Compound & Space group & System & Method & Ionization energy [eV] & experiment \\
\hline
SnS$_2$(001) & Fd$\bar{3}$m & t$_{film}$ = 5.2 Å & DFT (PBE) & 5.91 & SnS2 (2H polytype, hexagonal layered, P-3m1): ionisation energy = 6.44 eV (single crystal, (001) face, 300 K, XPS valence band and secondary electron cut-off) \\